First-principles data

1. Ag3LiS2 (R-3m): DFT-LDA (remark: doubtful: it relaxed to a cell whose proportions differ from the given one's by over 8%) average volume per atom 21.1 Å^3/atom
2. Cr2Sn (I4/mmm): PET-OMat-S (machine-learned potential) average volume per atom 14.7 Å^3/atom
3. SrNi₂Al₉ (P6/mmm): r2SCAN+rVV10 average volume per atom 17.4 Å^3/atom
4. BaCuZn2Ga (Imm2): DFT (PBEsol) average volume per atom 20.4 Å^3/atom
5. SnPb₅Si₂ (I4̄): PET-OMAD-S (machine-learned potential) average volume per atom 34.4 Å^3/atom
6. LaLuCu₂O₂Se₂ (P4mm): DFT (PBEsol) average volume per atom 16.4 Å^3/atom
7. Hf₂Mn₃Ir (R3̄m), -1% (112̄0) biaxial strain: DFT (PBEsol) (remark: not the ground state; doubtful) average volume per atom 14.3 Å^3/atom
8. In5N3Sb2 (R-3m): r2SCAN meta-GGA average volume per atom 18.7 Å^3/atom
9. CaCu₂As₂ (P3̄m1): HSE06 hybrid DFT average volume per atom 19.3 Å^3/atom
10. ZnSnSb₂ (Cm): MACE-MPA-0 (machine-learned potential) average volume per atom 32.2 Å^3/atom
11. SrGeAs₂O₈ (C2/m): DFT (PBEsol) average volume per atom 13.1 Å^3/atom
12. Mg₂AgZn₂Hg (C2/m), +2.25% (001) biaxial strain: PET-OMat-S (machine-learned potential) average volume per atom 19.3 Å^3/atom
13. Co₄HfNbSi₄ (Cmmm), under uniaxial strain of +2.4% in the [100] direction: DFT (PBEsol) average volume per atom 12.9 Å^3/atom
14. Sr₂AlNbO₆ (P4/mmm): HSE06 hybrid DFT average volume per atom 12.0 Å^3/atom
15. InAl₇N₅AsP₂ (Pm), under uniaxial strain of +2% in the [010] direction: HSE06 hybrid DFT average volume per atom 14.6 Å^3/atom
16. Cs₄AuBr₃ (Cmmm): r2SCAN meta-GGA average volume per atom 48.8 Å^3/atom
17. Cu₂InGaTe₄ (I4̄), under 8 GPa pressure: SevenNet-0+D3(BJ) (machine-learned potential) average volume per atom 25.3 Å^3/atom
18. LiGaSTe (I2₁2₁2₁): PET-OMAD-S+D3(BJ) (machine-learned potential) average volume per atom 22.8 Å^3/atom
19. Hf₅ZrGa₂N₂ (Amm2): r2SCAN meta-GGA average volume per atom 16.5 Å^3/atom
20. ZrNbBi (I4/mmm): HSE06 hybrid DFT average volume per atom 22.1 Å^3/atom
21. TiAl3-type NbGa₃, under uniaxial strain of +1.6% in the [001] direction: DFT (PBEsol) average volume per atom 15.6 Å^3/atom [experiment: unstrained NbGa3 (I4/mmm): volume 15.65 Å³/atom (293 K, diffraction)]
22. antifluorite Rh₂As: AM05 average volume per atom 15.2 Å^3/atom
23. Al₅P₃AsSb (R3m): PET-OMat-S (machine-learned potential) average volume per atom 23.0 Å^3/atom
24. Li2ClBr (R-3m): PET-OMAD-S (machine-learned potential) average volume per atom 18.0 Å^3/atom
25. CaP (P-6m2): DFT (PBEsol) average volume per atom 23.3 Å^3/atom
26. In₂Te₅(I) (Cc): r2SCAN+D3(BJ) average volume per atom 35.2 Å^3/atom [experiment: In2Te5 (C2/c): volume 35.19 Å³/atom (diffraction)]
27. AgCuIn₂Se₂Te₂ (C2): r2SCAN0 average volume per atom 28.9 Å^3/atom
28. MgBe₃Se₃Te (Pmm2): rMS-RPBEl average volume per atom 21.1 Å^3/atom
29. Zn₄HgSTe₄ (R3m): r2SCAN+D4 average volume per atom 27.6 Å^3/atom
30. IrAu₃ (Pm3̄m): MS2 average volume per atom 16.3 Å^3/atom
31. O1-NiO2 (P-3m1): DFT-LDA average volume per atom 9.1 Å^3/atom
32. CaZn₂La (Fm3̄m): r2SCAN meta-GGA average volume per atom 25.4 Å^3/atom